First-principles data

A sheet of Sn2Pt2Se5S3 was studied in PBE (remark: doubtful), where its VBM depth below vacuum equals 5.4 eV.
The (010) surface of In4AlP3Sb2 (Cm) (6.4 Å film) was studied in revPBE+D3(BJ), where its VBM depth below vacuum equals 5.0 eV.
A 2D slab of rhombohedral GeSe (1-layer) was studied in rev-vdW-DF2 (remark: doubtful), where its VBM depth below vacuum equals 6.2 eV. In the lab, GeSe (orthorhombic (GeS-type, Pnma)) shows an ionisation energy of 5.47 eV (photoemission).
The (110) surface of tetragonal SiS2 (I-42d) (11.4 Å film) was studied in PBE0@PBE, where its VBM depth below vacuum equals 7.9 eV.